Simulation summary

Crystal; Space group; System; observed; Method; Calculated smallest direct gap [eV]
In3AlP4; R3m; -; In3AlP4 (alloy, P63mc): band gap = 2.05 eV (nanostructure, 300 K, cathodoluminescence); HSE06; 1.911
Pb2HgSn3Se6; C2/m; -1% uniaxial strain along [010]; -; HSE06; 0.699
Ba4AsBiO; I4mm; on the lattice of Ba4SbBiO; -; HSE06; 1.223
CdHgSe2; Cm; +1.5% biaxial strain in the (001) plane, other dimensions held; -; HSE06; 0.586
SrCdO2; P4/mmm; on the lattice of SrCaO2; -; HSE06; 1.669
LaNbO4; C2/m; -; LaNbO4 (monoclinic fergusonite, C2/c): band gap = 4.35 eV (powder, UV-vis diffuse reflectance); HSE06; 5.138
Rb2K2Sr3CaSb4; Fmm2; -; -; PBEsol; 1.286
Sc3AlN4; Pm-3m; +3% biaxial strain in the (001) plane; -; HSE12s; 1.588